Simulation summary

Calculations on V3Cr in R-3m with DFT-r2SCAN yield a volume per atom of 13 Å^3/atom.
With DFT-r2SCAN, we obtain for Ti2Ta3B6 in Cmmm a volume per atom of 10 Å^3/atom.
Calculations on TiW7 in R-3m with DFT-r2SCAN yield a volume per atom of 16 Å^3/atom.
With DFT-r2SCAN, we obtain for VCrMnRu in F-43m a volume per atom of 13 Å^3/atom.
Calculations on Na3DyCl6 in P2_1/c with r2SCAN+rVV10 yield a volume per atom of 24 Å^3/atom. In the lab, it shows a volume of 25.48 Å³/atom (293 K, diffraction).
Calculations on CeCoIn5 in P4/mmm with DFT-r2SCAN yield a volume per atom of 23 Å^3/atom. In experiments on it, the volume is 22.80 Å³/atom (diffraction).
Calculations on CoRh4Ga5 in P4/mmm with DFT-r2SCAN yield a volume per atom of 13 Å^3/atom.
Calculations on Rb2NaFeO4 in C2 with r2SCAN+U yield a volume per atom of 18 Å^3/atom.